Calculated properties

DFT (PBEsol) predicts that Sr2Ag2PSb (P-6m2) (+4.5% biaxial strain in the (10-10) plane) has a volume of 26.7 Å³ per atom.
r2SCAN meta-GGA predicts that Hg2S7SeZn6 (P3m1, #156) has a volume of 21.5 Å³ per atom.
GAM gives AlGa2N2P (Imm2, #44) (+1% biaxial strain in the (010) plane) a median energy of the optical transitions of 5.721 eV, an energy relative to the unstrained cell of 2.111 meV/atom and a mean in-plane stress, positive in tension of 2.498 GPa.
r2SCAN meta-GGA gives beta-Al2O5Ti (-1% uniaxial strain along [001]) a lattice constant a of 3.610 Å, a lattice constant b of 9.358 Å, a lattice constant c of 9.568 Å, a density of 3.736 g/cm³, a mean distance to the nearest neighbour of 1.852 Å and a shortest distance from O to its first shell of neighbours of 1.826 Å. When Al2O5Ti (orthorhombic pseudobrookite type, Cmcm) is measured, a = 3.593, b = 9.431, c = 9.637 Å (powder, 300 K, Cmcm setting, time-of-flight neutron diffraction, on the paper's own axes). When unstrained Al2O5Ti (Cmcm) is measured, the density is 3.73 g/cm³ (theoretical (X-ray) density).